First-principles data

When SrPbZrTiO6 (I-4) is calculated with r2SCAN, the calculated band gap is 2.89 eV. When FeIrNi2 (Pmm2) (at 12 GPa) is calculated with PBE, the magnetic moment is 1.04 μB per atom. We ran r2SCAN on TaC (No. 189) (remark: doubtful: it includes the strain energy of another functional's geometry) and found that its formation energy is -0.22 eV per atom. In experiments on TaC (fcc, Fm-3m), the formation enthalpy is -150.7 kJ/mol, or -0.781 eV/atom (298 K). We ran LDA on TaNb2Co3 (No. 123) (ISPIN = 1) (remark: doubtful: it includes the strain energy of another functional's geometry) and found that its energy relative to the ferromagnetic start is -172.5 meV per Co atom. We ran HSE06@PBE on AuAlS3 (Cc) and found that its calculated band gap is 0.98 eV. When BaInAs (I41md) is calculated with PBEsol, the formation energy is -0.66 eV per atom. When ZrTa7Si8 (Pmmm) is calculated with r2SCAN, the formation energy is -0.25 eV per atom. When MgCd2SeTe2 (No. 8) is calculated with r2SCAN+D4, the hole mass (harmonic mean over directions) is 0.322 m_e. When gamma-TiAl is calculated with r2SCAN, the resistivity times mean free path, ρλ (in the basal plane) is 8.464 10⁻¹⁶ Ω m² and the resistivity times mean free path, ρλ (along c) is 10.61 10⁻¹⁶ Ω m². When Sr4Mg3NiF16 (Cm) is calculated with r2SCAN, the largest spin moment on one atom is 1.770 μB. When Ni2CuSn (P3m1) (-4.5% biaxial strain in the (0001) plane) is calculated with r2SCAN, the density of states within about 0.4 eV of the Fermi level is 0.516 states/eV per atom, the energy relative to the unstrained cell is 57.55 meV/atom and the mean in-plane stress, positive in tension is -15.59 GPa. We ran PBE on rhombohedral CsGeBr3 (R3m) (-1% biaxial strain in the (0001) plane) and found that its lattice constant a is 7.965 Å, its density is 3.841 g/cm³, its mean distance to the nearest neighbour is 2.849 Å, its shortest distance from Ge to its first shell of neighbours is 2.564 Å and its longest distance from Ge to its first shell of neighbours is 2.564 Å. When unstrained CsGeBr3 (R3m) is measured, a = 7.905, c = 9.976 Å (powder X-ray diffraction).